Experimentally, unstrained MnCo2Al (Fm-3m) has a saturation moment per atom of 1.018 μB. PBEsol+SOC gives MnCo2Al (Fm-3m) (-1.5% biaxial strain in the (001) plane) a magnetic moment of 1.00 Bohr magnetons per atom.